DFT results

Within r2SCAN meta-GGA, cubic AgO3Ta (-2% biaxial strain parallel to (001)) is found to have a volume per atom of 12.1 Å³/atom. Experimentally, unstrained AgO3Ta (R3c) has a volume of 12.10 Å³/atom (diffraction). Within r2SCAN+rVV10, InS (space group P63/mmc) (at a pressure of 1.5 GPa) is found to have a calculated energy band gap of 0.00 eV. Experiment gives InS (orthorhombic, Pnnm) at ambient pressure a band gap of 2.11 eV (single crystal, 10 K, optical absorption).